Simulation summary

chalcopyrite copper aluminum sulfide; DFT-PBE; average volume per atom 19 Å³ per atom; vs measured: volume = 18.57 Å³/atom (diffraction)
Ba3NiTa2O9 (barium nickel tantalate) in No. 164; DFT-PBEsol (remark: doubtful); m_e* 1.22 m_0